First-principles data

r2SCAN predicts that cubic Laves phase ThMg2 has a calculated band-gap energy of 0.00 eV.

r²SCAN+rVV10 predicts that Sr7Pb2Ta2N6 in C2 has a calculated band-gap energy of 0.48 eV.

HSE06 predicts that β-Li3PO4 has a calculated band-gap energy of 8.01 eV. As measured, Li3PO4 (Pnma) has an optical gap of 8.16 eV (single crystal, 293 K, optical absorption edge at K = 100 cm-1).

an optimally tuned hybrid with spin-orbit coupling predicts that LiAg2SbS4 in I-4, No. 82 has a calculated band-gap energy of 2.22 eV.

r²SCAN+rVV10 predicts that Na2Li4Ti3Cl18 in R-3, No. 148 has a calculated band-gap energy of 2.38 eV.

r²SCAN+rVV10 gives LuInSe2 in R-3m, No. 166 a calculated band-gap energy of 0.68 eV.

HSE06 with spin-orbit coupling gives CsSnCl3 in Pnma, No. 62 a calculated band-gap energy of 1.23 eV. In the lab, CsSnCl3 (cubic perovskite, Pm-3m) shows a band gap of 2.83 eV (powder, 300 K, UV-visible diffuse reflectance).

HSE06 gives NaLiSc2Hf4S12 in C2/m a calculated band-gap energy of 2.25 eV.

HSE06 predicts that SrPt in Fm-3m has a calculated band-gap energy of 0.41 eV.

HSE06 predicts that In2SeS2 in R-3m has a calculated band-gap energy of 1.06 eV.

HSE06 gives PbAlSbO6 in P312, No. 149 a calculated band-gap energy of 3.19 eV.

G0W0 with spin-orbit coupling gives Ba2LuNbO6 in Fm-3m a calculated band-gap energy of 4.73 eV.